Calculated properties

* Mg2Ni2Si3 (C2/m), at 2 GPa: GAM average DOS within approximately ±0.2 eV of the Fermi level 0.279 states/eV per atom
* In2Al3PAs4 (Imm2), +2% biaxial strain in the (001) plane: TASK computed band gap E<sub>g</sub> 2.19 eV
* C1 W2 (Pnma, orthorhombic): PET-OMat-S (machine-learned potential) atomic volume 12.6 Å^3/atom
* Ag1 Cr3 Se8 (C2/m, monoclinic), spin polarization neglected: r2SCAN+rVV10 average DOS within approximately ±0.4 eV of the Fermi level 0.720 states/eV per atom
* C<sub>3</sub>H<sub>6</sub>Cl<sub>6</sub>Si<sub>3</sub> (P-1, triclinic), at 2 gigapascals: r2SCAN+D3(BJ) lowest zone-center optical phonon frequency (negative if imaginary) 56.47 cm-1
* Cd1 Pt2 W1 (P4/mmm, tetragonal): HISS average DOS within approximately ±0.4 eV of the Fermi level 0.368 states/eV per atom
* Nb1 Sb1 Ti1 (I4mm, tetragonal): vdW-DF-cx average DOS within approximately ±0.2 eV of the Fermi level 0.622 states/eV per atom, average Fermi velocity 3.650 10⁵ m/s, G<sub>VRH</sub> 80.64 GPa, isotropic Young's modulus in the Voigt–Reuss–Hill (VRH) scheme 204.7 GPa, elastic stiffness coefficient c<sub>11</sub> 228.0 GPa, elastic stiffness coefficient c<sub>12</sub> 109.3 GPa
* Ni3 Pt1 Sr2 (R-3m, rhombohedral): HSE elastic stiffness coefficient c<sub>33</sub> 149.6 GPa, elastic stiffness coefficient c<sub>44</sub> 36.60 GPa, Poisson's ratio (Voigt–Reuss–Hill average) 0.318, aggregate compressional wave velocity V<sub>P</sub> 4.023 km s⁻¹, v<sub>t</sub> (polycrystal) 2.081 km s⁻¹, Debye temperature from elastic constants 266.9 K
* C20H20S2 (P-1), at 2 GPa: r2SCAN+D3(BJ) (remark: doubtful) average electron effective mass 2.05 m_e
* Ba2InP2 (Cmc21): r2SCAN+rVV10 (remark: doubtful) average DOS within approximately ±0.2 eV of the Fermi level 0.280 states/eV per atom
* Co2 Ni5 Ru2 (C2/m, monoclinic), at the lattice parameters of Fe<sub>2</sub>Co<sub>2</sub>Ni<sub>5</sub>: GGA-PBEsol net spin moment 0.45 μB per atom
* GaB3N4 (Imm2), at 2 GPa: r2SCAN+D4 average electron effective mass 0.52 m_e
* Bi2 Ca1 O6 Sn1 (R3, rhombohedral): LMBJ average electron effective mass 0.95 m_e
* Al2 Co3 Mo3 (R32, rhombohedral): N12 atomic volume 13.1 Å^3/atom
* Cu2 S4 Sn1 Zn1 (C2, monoclinic): PET-OMat-S (machine-learned potential) atomic volume 20.3 Å^3/atom [experiment: Cu2 S4 Sn1 Zn1 (I-4): volume 20.02 Å³/atom (293 K, diffraction)]
* Ir4 Pt5 (I4/mmm, tetragonal), at the lattice parameters of Co<sub>4</sub>Pt<sub>5</sub>: DFT-LDA average DOS within approximately ±0.2 eV of the Fermi level 1.165 states/eV per atom
* Cu1 Mo1 Ru1 (I4mm, tetragonal): MACE-MPA-0 (machine-learned potential) formation energy per atom 0.14 eV atom⁻¹
* Cr2 Nb1 S1 Se5 (Cm, monoclinic), uniaxial [010] strain of -0.5%: rev-vdW-DF2 unit-cell parameter a 13.20 Å, cell parameter along the b axis 3.453 Å, c-axis lattice parameter 8.269 Å, theoretical density 5.751 g cm⁻³, average distance from each atom to its closest neighbor 2.443 Å, shortest Se–X distance (X in the first shell) 2.465 Å
* Al7 Co2 Fe2 (C2/m, monoclinic): MACE-MPA-0 (machine-learned potential) atomic volume 13.2 Å^3/atom
* CrNi3As2 (Ibam): PBEsol+DMFT maximum PM-phase persistent d-shell moment 1.431 Bohr magnetons, largest instantaneous d-electron local moment 2.427 Bohr magnetons, m*/m<sub>band</sub> 2.114
* Cr1 Fe2 Pd1 (Fm-3m, cubic): TASK (remark: not the ground state) average DOS within approximately ±0.2 eV of the Fermi level 0.617 states/eV per atom, average Fermi velocity 3.445 10⁵ m/s, electron spin polarization in an energy window around E<sub>F</sub> -57.51 %, maximum spin magnetic moment on a single atom 3.646 Bohr magnetons
* Al8 Cu2 Ni3 Rh3 (P4/mmm, tetragonal): r²SCAN bulk modulus 178 GPa
* CoZrO3 (R-3): MACE-MPA-0 (machine-learned potential) bulk modulus 157 GPa
* Al4 Ru5 (I4/mmm, tetragonal): GGA-PBEsol atomic volume 14.2 Å^3/atom
* La1 Pd1 Si2 (Cmcm, orthorhombic), biaxially strained by +1.5% in the (001) plane: HSE computed band gap E<sub>g</sub> 0.00 eV
* Cr2 Mo4 Ta3 (P-3m1, trigonal): optPBE-vdW (remark: doubtful: it includes the strain energy of another functional's geometry) formation energy per atom 0.01 eV atom⁻¹
* C<sub>5</sub>H<sub>5</sub>NO<sub>3</sub>S (P2<sub>1</sub>/c, monoclinic), at 1.5 gigapascals: MACE-MPA-0+D3(BJ) (machine-learned potential) atomic volume 9.5 Å^3/atom [experiment: C5H5NO3S (P21/c) at ambient pressure: volume 10.26 Å³/atom (298 K, diffraction)]
* Fe7Pt (Cmmm), +2% biaxial strain in the (010) plane: MEAM (force field) (remark: doubtful: it relaxed to a cell whose proportions differ from the given one's by over 8%) atomic volume 12.6 Å^3/atom
* Mn4Pt5 (I4/mmm): PET-OMat-S (machine-learned potential) G<sub>VRH</sub> 52.21 GPa, isotropic Young's modulus in the Voigt–Reuss–Hill (VRH) scheme 139.7 GPa, elastic stiffness coefficient c<sub>11</sub> 202.8 GPa, elastic stiffness coefficient c<sub>12</sub> 111.7 GPa, elastic stiffness coefficient c<sub>13</sub> 116.0 GPa, elastic stiffness coefficient c<sub>33</sub> 199.4 GPa
* I1 P1 Sr2 (R-3m, rhombohedral): PET-OMat-S (machine-learned potential) G<sub>VRH</sub> 16.97 GPa, isotropic Young's modulus in the Voigt–Reuss–Hill (VRH) scheme 42.12 GPa, elastic stiffness coefficient c<sub>11</sub> 56.41 GPa, elastic stiffness coefficient c<sub>12</sub> 14.61 GPa, elastic stiffness coefficient c<sub>13</sub> 15.69 GPa, elastic stiffness coefficient c<sub>33</sub> 41.44 GPa
* Au5 Cu3 (I4mm, tetragonal), at 2 gigapascals: r²SCAN atomic volume 15.2 Å^3/atom
* δ-Gd<sub>6</sub>UO<sub>12</sub>: r²SCAN formation energy per atom -3.79 eV atom⁻¹